Calculated properties

DFT (PBE) predicts that In2MgN2 in R-3m (remark: doubtful: the gap is so narrow that the bands may be crossed or inverted) has a computed smallest direct gap of 0.164 eV.

PBE0@PBE predicts that ordered W0.5Mo0.5S2 in Pmma has a computed smallest direct gap of 2.658 eV. Experimentally, W0.5Mo0.5S2 (alloy, P63/mmc) has a smallest direct gap of 1.85 eV (photoluminescence).

DFT-LDA predicts that a sheet of ordered W0.5Mo0.5O3 in Pmc21 (2 layers) has a computed smallest direct gap of 1.620 eV.

PBEsol+D3 predicts that the alpha-quartz GeO2(0001) surface in P3121 (9.4 Å film) has a computed smallest direct gap of 2.643 eV. Experiment gives bulk GeO2 (hexagonal, quartz type, P3121) a band gap of 6.6 eV.